- CaSnS2 in P4/mmm: PBEsol (remark: without LO-TO splitting) ω$_{max}$(Γ) 229 cm^-1
- MgCdHg$_{2}$S$_{4}$ in I$\bar{4}$2m: PET-OMAD-S (machine-learned potential) (remark: without LO-TO splitting) ω$_{max}$(Γ) 334 cm^-1
- CsI$_{3}$ (cesium triiodide) in R$\bar{3}$m: PBEsol (remark: without LO-TO splitting) ω$_{max}$(Γ) 138 cm^-1; vs measured: CsI3 (Pnma): highest zone-centre phonon = 149 cm⁻¹ (far-IR spectroscopy)
- MgCdZn$_{2}$S$_{4}$ in R3m: PBEsol (remark: without LO-TO splitting) ω$_{max}$(Γ) 377 cm^-1
- ScCu4Cd in F-43m, +2.4% biaxial strain in the (110) plane, other dimensions held: PBEsol (remark: without LO-TO splitting) ω$_{max}$(Γ) 285 cm^-1
- MoPt$_{2}$Zn in P4/mmm: vdW-DF-cx (remark: without LO-TO splitting) ω$_{max}$(Γ) 238 cm^-1
- La2OCl in R-3m: MACE-MPA-0 (machine-learned potential) (remark: without LO-TO splitting) ω$_{max}$(Γ) 272 cm^-1
- Ti3Mo2Si2C7 in R3m: PBEsol (remark: without LO-TO splitting) ω$_{max}$(Γ) 796 cm^-1
- Na$_{2}$SrPbCl$_{6}$ in R3, same cell size and shape as Na$_{2}$SrPbBr$_{6}$: PBEsol (remark: without LO-TO splitting) ω$_{max}$(Γ) 201 cm^-1
- Ir2Cd3 in P-3m1, on the lattice of Ir2In3: HSE06 (remark: without LO-TO splitting) ω$_{max}$(Γ) 218 cm^-1
- HRhS2 in Pmn21: vdW-DF-cx (remark: without LO-TO splitting) ω$_{max}$(Γ) 2451 cm^-1
- BaLuO$_{6}$I in P312: r²SCAN+D4 (remark: without LO-TO splitting) ω$_{max}$(Γ) 694 cm^-1
- Mg$_{2}$C$_{3}$ (magnesium sesquicarbide) in C2/m, under biaxial strain of +3% in the (100) plane: r2SCAN (remark: without LO-TO splitting) ω$_{max}$(Γ) 1720 cm^-1
- Si$_{3}$Se$_{4}$ in Pbam: PBEsol (remark: doubtful: it relaxed to a cell whose proportions differ from the given one's by over 8%; without LO-TO splitting) ω$_{max}$(Γ) 382 cm^-1
- MgYPdGa in F-43m: BEEF-vdW (remark: without LO-TO splitting) ω$_{max}$(Γ) 215 cm^-1
- Ti$_{2}$NAs in P6$_{3}$/mmc: PBEsol (remark: without LO-TO splitting) ω$_{max}$(Γ) 561 cm^-1
- NiAs-type SnCu in P63/mmc, +3% shear strain between [0001] and [11-20]: PBEsol (remark: without LO-TO splitting) ω$_{max}$(Γ) 236 cm^-1
- CsRb2KS2 in P-4m2, +3.6% uniaxial strain along [100]: r2SCAN (remark: without LO-TO splitting) ω$_{max}$(Γ) 177 cm^-1
- B4P3Sb in P3m1, +1% uniaxial strain along [1-100], other dimensions held: BEEF-vdW (remark: doubtful: the smearing may have much effect on the result; without LO-TO splitting) ω$_{max}$(Γ) 779 cm^-1
- MgSr$_{2}$Sb$_{2}$ in P$\bar{3}$m1: LDA (remark: without LO-TO splitting) ω$_{max}$(Γ) 158 cm^-1
- PtAu3 in C2/m, +2.4% biaxial strain in the (001) plane, other dimensions held: PBEsol (remark: without LO-TO splitting) ω$_{max}$(Γ) 145 cm^-1
- Mg$_{3}$Te$_{2}$Se in Immm: SevenNet-0 (machine-learned potential) (remark: without LO-TO splitting) ω$_{max}$(Γ) 214 cm^-1
- HfZr$_{4}$Se$_{10}$ in P$\bar{3}$m1: rVV10 (remark: without LO-TO splitting) ω$_{max}$(Γ) 248 cm^-1
- Cs$_{2}$LiAlCl$_{6}$ in Fm$\bar{3}$m: r²SCAN+D4 (remark: without LO-TO splitting) ω$_{max}$(Γ) 332 cm^-1